{"formula": "monoclinic Sb2SeTe2", "sg": "C2/m, monoclinic", "case": "two-dimensional crystal, 2-layer", "xc": "rev-vdW-DF2", "calculated smallest direct gap [eV]": 0.418, "lab value": "bulk Sb2SeTe2 (alloy, R-3m): band gap = 0.24 eV (300 K, infrared transmission)"}
{"formula": "monoclinic Ga4SiO8", "sg": "C2/m, monoclinic", "case": "(001) face, thickness t = 22.6 Å", "xc": "HISS", "calculated smallest direct gap [eV]": 3.931}
{"formula": "orthorhombic ZnSiO3", "sg": "Pnma, orthorhombic", "case": "(100) face, thickness t = 9.8 Å", "xc": "HISS", "calculated smallest direct gap [eV]": 5.311}
{"formula": "hexagonal CaHSBr", "sg": "P6_3mc, hexagonal", "case": "(11-20) face, thickness t = 8.7 Å", "xc": "LDA", "calculated smallest direct gap [eV]": 3.831}